DFT results

formula; symmetry; case; method; calculated minimum direct energy gap [eV]; measured
LaHfNO2; Pmma, orthorhombic; 9 GPa; PBE0@PBE; 3.202; LaHfNO2 (Pnma) at ambient pressure: band gap = 3.35 eV